Computed values

## LiNdS2 (Pm)
the Hubbard-I limit (on PBEsol, with multiplets scaled to measurement) results
f ion's valence in the Hubbard-I limit: 3
energy to bring an electron from the filled bands into the f shell, in the Hubbard-I limit: 3.7 eV